DFT results

Calculations on TaZr3C2N2 (space group R-3m, rhombohedral) with MGGAC yield a density of states within about 0.4 eV of the Fermi level of 0.289 states/eV per atom.
As measured, Cu2ZnSiS4 (phase not stated) has an optical gap of 3.25 eV (300 K, unpolarized light, optical absorption). Calculations on Cu2ZnSiS4 (space group Pc) with DSH yield a computed widest gap near the Fermi level of 3.663 eV and a computed gap between filled and empty levels of 3.663 eV.
With DFT-PBEsol, we obtain for a neutral Cl vacancy (VCl) (1-fold site) in ZnTlCl3 (space group C2/m, monoclinic) (vs. pure elements, 30 atoms/cell) a defect formation energy of 3.39 eV.
Calculations on substitutional N on the O site (NO) (next to 2 Ti) in Ti2NbSr3O9 (space group P-3m1, trigonal) (substitution level 1/27) with DFT-PBEsol yield a density of states within about 0.4 eV of the Fermi level of 0.164 states/eV per atom.
Calculations on RaSr2NiO5 (space group Immm) with hybrid DFT (HSE06) yield a net moment of 0.00 μB per atom.
Calculations on the (010) surface of V2Se3 (space group P-1) (13.2 Å film) with DFT (r2SCAN) (remark: not the ground state) yield a mean distance to the nearest neighbour of 2.464 Å, a distance between the film's outermost nuclei of 13.27 Å and a shortest distance between two atoms of 2.354 Å.
Calculations on substitutional Br on the F site (BrF) (site 1 of 4) in Au2MgF8 (space group P21/c, monoclinic) (substitution level 1/32) with r2SCAN+D3(BJ) yield a substitution energy of 2.09 eV.
Calculations on AgScLa2 (space group P4mm, tetragonal) with DFT (r2SCAN) yield a lattice constant a of 3.591 Å and a lattice constant c of 8.906 Å.
With PBEsol+D3(BJ), we obtain for La5Si2Te (space group Fmmm) a density of states within about 0.4 eV of the Fermi level of 1.205 states/eV per atom.
With r2SCAN+D3(BJ), we obtain for a sheet of CaC12 (space group P6/mmm) (3 layers) a cleavage energy of 0.40 J/m².
Calculations on the (11-20) facet of SnNiSb2 (space group P3m1, trigonal) (4.1 Å slab) with BLYP yield a work function of 4.03 eV.
Measurements on Ga0.4Al0.6N (alloy, wurtzite, P63mc) find a band gap of 4.72 eV (film, 295 K, optical transmission). With SCAN, we obtain for ordered Ga0.4Al0.6N (space group I-4m2, tetragonal) a computed widest gap near the Fermi level of 3.394 eV and a computed gap between filled and empty levels of 3.394 eV.
Calculations on AgAuSn2Sb2 (space group P-4m2) with optB88-vdW yield an energy of mixing from AgSnSb and AuSnSb in the F-43m structure of 1.256 meV/atom.
Calculations on Ag2SiS3 (space group Cmc21, orthorhombic) with DFT (LDA) yield a mean electron mass of 0.20 electron masses.
Calculations on substitutional B on the C site (BC) in GaMnMoC (space group P63mc, hexagonal) (substitution level 1/8) with PBEsol+DMFT yield a largest lasting moment of a d shell in the paramagnet of 1.904 μB and a largest instantaneous moment of a d shell of 2.594 μB.
Calculations on the (11-20) facet of RhLiRb2H6 (space group P-3m1, trigonal) (11.8 Å slab) with HISS yield a computed band gap of 4.21 eV.
Calculations on the (110) surface of MgSc3Pd2 (space group P4/mmm) (11.9 Å film) with DFT-PBEsol yield a surface energy of 1.26 J/m².
With hybrid DFT (HSE06), we obtain for substitutional S on the C site (SC) in MAX-phase niobium gallium carbide (substitution level 1/8) (remark: doubtful) a substitution energy of 1.60 eV.
With DFT-PBEsol, we obtain for a (100) thin film of ZnSr2PAs (~14 Å thick, indexed on the ordered crystal's axes, outermost P replaced by Bi) a density of states within about 0.2 eV of the Fermi level of 0.321 states/eV per atom.
With HSE06+D3(BJ), we obtain for HoSI (space group Pmmn, orthorhombic) a net moment of 1.33 μB per atom.
With DFT (r2SCAN), we obtain for Cd3Mg3Se2Te4 (space group P3m1, trigonal) a lattice constant a of 4.490 Å and a lattice constant c of 21.96 Å.
With hybrid DFT (HSE06), we obtain for a neutral S-on-Se antisite defect (SSe) (site 2 of 4) in ordered PbS0.125Se0.875 (space group Pmmm, orthorhombic) (vs. pure elements, 32 atoms/cell) (remark: doubtful: it includes the strain energy of another functional's geometry) a defect formation energy of 0.12 eV.
Calculations on the (100) facet of Pt8Fe2Mn (space group C2/m, monoclinic) (13.3 Å slab) with r2SCAN+rVV10 (remark: doubtful: it includes the strain energy of another functional's geometry) yield a surface energy of 2.48 J/m².
With PET-MAD-S 1.6 (machine-learned potential), we obtain for GaZrHf3Si (space group C2, monoclinic) a bulk modulus of 109 GPa.